Calculated properties

Zr3Pd [#223] | DFT-PBE | volume: 20.6 Å³/atom
agmantinite (Ag2MnSnS4) | DFT-r2SCAN | formation energy: -0.53 eV/atom
Tl2Au2SnS4 [#72] | r²SCAN+rVV10 | formation energy: -0.33 eV/atom
Ca2PuF7 [Immm] | DFT-r2SCAN | density: 5.82 g/cm³ | energy above competing phases: 91 meV/atom | cohesive energy: 5.49 eV/atom
TiOSe [P4/nmm] | r²SCAN+rVV10 | net magnetic moment: 0.00 μB/atom
PtPb2 [Pa-3] | DFT-r2SCAN | bulk modulus: 79 GPa
RbNa2AuO2 [Pnnm] | DFT-PBE | density: 5.02 g/cm³ | energy above competing phases: -11 meV/atom | cohesive energy: 3.11 eV/atom
RbGd3Cu2O6 [#166] | DFT-PBE | volume: 16.9 Å³/atom
CaEuO2 [#166] | r²SCAN+rVV10 | formation energy: -3.16 eV/atom
NaCdOF [#123] | DFT-r2SCAN | density: 5.58 g/cm³ | energy above competing phases: 17 meV/atom | cohesive energy: 3.55 eV/atom
ZrNbCo4 [F-43m] | DFT-PBEsol | density: 9.17 g/cm³ | states at Fermi level: 1.62 per eV per atom
InPbBi2 [#187] | DFT-r2SCAN | volume: 34.3 Å³/atom
La2NiTcO6 [#194] | r²SCAN+rVV10 | largest atomic moment: 1.53 μB | magnetisation: 0.00 T | lead of parallel spins over the best other order: -78 meV per magnetic atom
Ba4Ta2O9 [#164] | DFT-HSE06 | net magnetic moment: 0.00 μB/atom
GeSi2O6 [#43] | DFT-r2SCAN | volume: 15.1 Å³/atom
Tl3LuI6 [#5] | DFT-HSE06 | calculated band gap: 3.57 eV
DyPd2Pb [Fm-3m] | DFT-r2SCAN | volume: 19.9 Å³/atom
YMoI4Br2 [#5] | DFT-HSE06 | calculated least direct gap: 3.08 eV
Be7O6F2 [#8] | DFT-HSE06 | calculated band gap: 8.80 eV
PdAuSb4 [#10] | DFT-r2SCAN | shear modulus: 31 GPa | Young's modulus: 82 GPa
LiCuS [Ibam] | HSEsol | formation energy: -0.86 eV/atom
BaLaFe7 [#166] | DFT-PBE | largest atomic moment: 2.58 μB | magnetisation: 1.24 T | size of the spin polarisation at Fermi level: 62 % | lead of parallel spins over the best other order: 48 meV per magnetic atom
CaBe2P2 [#164] | DFT-r2SCAN | density: 2.49 g/cm³ | cohesive energy: 4.15 eV/atom
AgSO4 [P-1] | r²SCAN+D4 | density: 3.89 g/cm³ | energy above competing phases: 115 meV/atom
Li2MnNi4Ga3 [#166] | DFT-r2SCAN | bulk modulus: 116 GPa
Ti3Pt3BeSb2 [P3m1] | DFT-r2SCAN | volume: 18.7 Å³/atom
ReO2 [#205] | DFT-PBE | shear modulus: 119 GPa | Young's modulus: 310 GPa
NiAs-type MnSb [P63/mmc] | DFT-PBE | density: 7.22 g/cm³ | energy above competing phases: 6 meV/atom | cohesive energy: 3.30 eV/atom | states at Fermi level: 0.56 per eV per atom; vs observed: density 6.9 g/cm³
Th2NiPt [Amm2] | DFT-r2SCAN | shear modulus: 24 GPa | Young's modulus: 68 GPa
Hf5Ga4Pb [#83] | DFT-r2SCAN | formation energy: -0.43 eV/atom
spinel MnSc2Se4 | r²SCAN+rVV10 | largest atomic moment: 4.28 μB | magnetisation: 0.00 T | lead of parallel spins over the best other order: -5 meV per magnetic atom; vs observed: ordered moment 3.57 μB (for Mn, 1.25 K, neutron powder diffraction), saturation moment per atom 0.6786 μB (single crystal, in a saturating field, 0.5 K, pulsed-field magnetization to 23 T)
RbBi2F7 [#5] | DFT-HSE06 | net magnetic moment: 0.00 μB/atom